Simulation summary

| formula | symmetry | case | theory | remark | result | experimental value |
|---|---|---|---|---|---|---|
| BaTe3 | P-421m | - | DFT (PBE) | - | cell volume per atom 36 Å3/atom | - |
| Al3As2Sb | I-4m2 | +1.5% uniaxial strain along [001], other dimensions held | PBE+D3(BJ) | - | average electron effective mass 0.12 m_0 | - |
| SnTe | Pnma | - | DFT (PBE) | doubtful: the gap is so narrow that the bands may be crossed or inverted | calculated band-gap energy 0.0 eV | SnTe (Fm-3m): band gap 0.3 eV (0 K) |
| As2S3 | C2/m | - | PBE+D3(BJ) | without LO-TO splitting | highest optical phonon frequency at Γ 338 cm^-1 | - |
| AsI6Sb | - | 2D form | PET-OMat-S (machine-learned potential) | - | lowest ω_opt(Γ) (< 0 if imaginary) 24.60 cm^-1 | - |
| C2N4OY2 | C2/c | - | DFT (PBE) | doubtful | directional harmonic mean hole mass ⟨1/mh*⟩⁻¹ 1.605 m_0 | - |
| AuGd6Pd7 | R-3 | - | PBE+U | - | largest single-site spin moment (m_max) 6.940 Bohr magnetons | - |
| NiS2Zn | C2/m | - | PW91 | - | formation energy per atom -0.4 eV/atom | - |
| vacancy-ordered double perovskite Rb2SnCl6 | Fm-3m | +3% uniaxial strain along [110] | PBE+D3(BJ) | doubtful | directional harmonic mean hole mass ⟨1/mh*⟩⁻¹ 1.520 m_0 | - |
| BiFe2O6Sc | R3 | - | DFT (PBEsol) | doubtful | calculated band-gap energy 0.8 eV | - |
| NbTe4 | P4/mcc | - | PET-OMAD-S (machine-learned potential) | - | formation energy per atom -0.3 eV/atom | - |
| cobalt blue (Al2CoO4) | - | +3.6% biaxial strain in the (001) plane, other dimensions held | PBE+U | - | largest single-site spin moment (m_max) 2.740 Bohr magnetons | unstrained Al2CoO4 (spinel, Fd-3m): ordered moment 1.9 μB (for Co, 3 K, neutron powder diffraction) |
| BaSrHf2O6 | Amm2 | - | DFT (PBEsol) | doubtful: it includes the strain energy of another functional's geometry | formation energy per atom -3.4 eV/atom | - |
| LaCo3B4O12 | R32 | +1% biaxial strain in the (0001) plane | LAK | - | calculated band-gap energy 2.0 eV | - |
| wurtzite AlP | P6_3mc | - | r2SCAN+D4 | - | calculated min. direct gap 2.946 eV | AlP (zincblende, F-43m): smallest direct gap 3.62 eV (298 K) |
| ordered Ge1.5Sn1.5N4 | Pm | - | MACE-MPA-0 (machine-learned potential) | - | formation energy per atom 0.1 eV/atom | - |
| Ag | Fm-3m | - | DFT (PBE) | - | cell volume per atom 18 Å3/atom | volume 16.87 Å³/atom (diffraction) |
| CdO | P4/nmm | - | DFT-LDA | without LO-TO splitting | highest optical phonon frequency at Γ 455 cm^-1 | CdO (rocksalt, Fm-3m): highest zone-centre phonon 262 cm⁻¹ (infrared measurements) |
| Mo2S8TaW | P3m1 | - | PBE+D3(BJ) | doubtful | density of states within about 0.4 eV of the Fermi energy 0.173 states/eV per atom | - |
| CdHg5S6 | Pm | -1.5% biaxial strain in the (001) plane | DFT (PBE) | - | cell volume per atom 26 Å3/atom | - |
| CdSb2Sn | R3m | - | PET-OMAD-S (machine-learned potential) | - | formation energy per atom 0.0 eV/atom | - |
| AlN2Y | R-3m | - | PET-OMAD-S (machine-learned potential) | - | elastic stiffness c44 97.29 GPa | - |
| ordered In0.5Al0.5As0.5Sb0.5 | P3m1 | - | PW91 | - | compression modulus 49 GPa | - |
| Ba3O7Ti2 | Fmm2 | +2% biaxial strain in the (001) plane, other dimensions held | DFT (PBEsol) | - | average electron effective mass 1.16 m_0 | - |